First-principles data

Q: What does PET-OMat-S (machine-learned potential) give for Fe2Co5 (No. 139)?
A: The Hill shear modulus is 60.77 GPa, the VRH Young's modulus is 161.5 GPa, the C11 is 275.1 GPa, the C12 is 55.93 GPa, the C13 is 137.0 GPa and the C33 is 207.0 GPa.

Q: What does PET-MAD-S 1.6 (machine-learned potential) give for CoNi3Si8 (C2/m)?
A: The mean atomic volume is 12.7 Å³ per atom.

Task: estimate the PET-OMat-S (machine-learned potential) result for K2Hg3Ge2Se8 (No. 5).
Answer: mean atomic volume 31.8 Å³ per atom
Measurements on K2Hg3Ge2Se8 (Aea2) find a volume of 28.50 Å³/atom (diffraction).

Q: What does SCAN give for MgZn2-type HfAl2 (+3% (0001) biaxial strain) (remark: doubtful: the average over energy may be far from the value at the Fermi level itself, and can even change the other way)?
A: The DOS within ~0.4 eV of EF is 0.377 states/eV per atom.

Task: estimate the DFT (LDA) result for InGeSbTe4 (I-4m2).
Answer: formation energy from the elements -0.05 eV per atom

Task: estimate the PET-MAD-S 1.6 (machine-learned potential) result for ordered Na0.75Li0.25S (No. 187) (under uniaxial strain of -3% in the [0001] direction).
Answer: E_strain 3.203 meV atom⁻¹ and uniaxial stress (tension positive) -1.699 GPa

Q: What does DFT (LDA) give for Sr2RuPbO6 (P4/mmm) (remark: doubtful: the run may have ended in a false, metastable or unconverged electronic or spin state)?
A: The magnetization M is 0.00 μB per atom.

Task: estimate the DFT-r2SCAN result for ZrNb5N6 (No. 65) (12 GPa).
Answer: calculated VBM–CBM gap 0.00 eV

Q: What does WC give for Tl2SnGeCl6 (No. 123)?
A: The calculated VBM–CBM gap is 0.00 eV.

Q: What does DFT-PBE give for VMoN2 (R-3m) (remark: doubtful)?
A: The DOS within ~0.2 eV of EF is 0.855 states/eV per atom and the Fermi-surface average of vF is 3.909 10⁵ m/s.

Q: What does PBE+D3(BJ) give for Bi3SbTe6 (Pm) (-1.5% biaxial strain in the (001) plane)?
A: The a-axis length is 7.438 angstrom, the unit-cell edge length b is 4.290 angstrom, the c lattice constant is 10.55 angstrom, the theoretical density is 7.681 g cm⁻³, the mean nearest-neighbour (NN) spacing is 3.052 angstrom and the d_min(Bi–first shell) is 3.029 angstrom.

Q: What does PBE+D3(BJ) give for Re2S2SeTe (No. 156)?
A: The theoretical density is 9.243 g cm⁻³, the mean nearest-neighbour (NN) spacing is 2.488 angstrom, the a-axis length is 3.262 angstrom, the c lattice constant is 12.54 angstrom and the average distance from the Re site to its 6 nearest neighbors is 2.512 angstrom.

Task: estimate the DFT-PBEsol result for K2NaGaAs2 (No. 72) (-3% (001) biaxial strain) (remark: doubtful).
Answer: average ε∞ 7.707 and mean long-wavelength refractive index 2.776

Q: What does GW (G₀W₀@PBE) give for WO3 (No. 129) (under uniaxial strain of +0.75% in the [001] direction)?
A: The calculated VBM–CBM gap is 1.14 eV.
When unstrained WO3 (phase not stated) is measured, the band gap is 2.7 eV (indirect, approximate).

Q: What does DFT-r2SCAN give for a sheet of PtSe2?
A: The ionization potential is 5.95 eV.

Task: estimate the HSE06@PBE result for ordered GaTe0.5Se0.5 (No. 160).
Answer: calculated direct gap Eg,dir 1.023 eV
Measurements on GaTe0.5Se0.5 (alloy, monoclinic, C2/m) find a band gap of 1.8 eV (nanostructure, photoluminescence).

Q: What does PET-OMAD-S (machine-learned potential) give for InScNP (No. 156) (+2.25% biaxial (0001) strain at constant perpendicular cell length)?
A: The E_strain is 13.04 meV atom⁻¹ and the avg. in-plane stress (+ = tension) is 4.622 GPa.

Q: What does DFT (LDA) give for Ni3Al (No. 225) (12 GPa)?
A: The DOS within ~0.2 eV of EF is 0.653 states/eV per atom and the Fermi-surface average of vF is 3.302 10⁵ m/s.

Task: estimate the rSCAN result for Hg3CdS2Te2 (No. 123).
Answer: DOS within ~0.2 eV of EF 0.458 states/eV per atom

Q: What does PBE+D3(BJ) give for WVS3Se (No. 156) (+0.8% (0001) biaxial strain)?
A: The magnetization M is 0.14 μB per atom.

Task: estimate the DFT-PBEsol result for ordered Sc0.5Al0.5N (No. 187).
Answer: mean atomic volume 11.6 Å³ per atom

Task: estimate the DFT-PBEsol result for CoZrN2Cl (F222).
Answer: mean atomic volume 14.6 Å³ per atom

Q: What does DFT-PBE give for TaW2N3 (P-6m2) (+2% biaxial strain in the (0001) plane, other dimensions held)?
A: The DOS within ~0.2 eV of EF is 0.450 states/eV per atom, the E_strain is 19.31 meV atom⁻¹ and the avg. in-plane stress (+ = tension) is 14.64 GPa.

Task: estimate the DFT-PBEsol result for Zn4ZrSb2As2 (No. 123).
Answer: softest optical mode frequency at q = 0 (negative if unstable) 26.88 cm-1

Task: estimate the rev-vdW-DF2 result for PbMgS2 (Cm).
Answer: mean atomic volume 23.9 Å³ per atom

Q: What does HSE06@PBE give for Pb6W2O10Br3Cl (Amm2) (-1% uniaxial strain along [001])?
A: The calculated VBM–CBM gap is 3.60 eV.

Q: What does PET-OMat-S (machine-learned potential) give for Sb4Bi3I3 (No. 12)?
A: The mean atomic volume is 37.8 Å³ per atom.

Task: estimate the DFT-PBEsol result for ZnSiN2 (No. 156).
Answer: calculated direct gap Eg,dir 0.718 eV

Q: What does HSEsol give for polar orthorhombic ZrO2?
A: The calculated VBM–CBM gap is 5.45 eV.
As measured, ZrO2 (phase not stated) has a band gap of 5.8 eV (gate oxide).

Q: What does r2SCAN+rVV10 give for ordered GaTe0.125Se0.875 (No. 156) (-2.4% (0001) biaxial strain)?
A: The directional harmonic mean hole mass ⟨1/mh*⟩⁻¹ is 0.271 m_0.

Q: What does DFT-PBEsol give for CaMn2Si4O12 (No. 5)?
A: The mean atomic volume is 11.2 Å³ per atom.

Q: What does PET-OMat-S+D3(BJ) (machine-learned potential) give for SrV2P4O14 (No. 2) (under uniaxial strain of -0.75% in the [010] direction)?
A: The mean atomic volume is 12.4 Å³ per atom.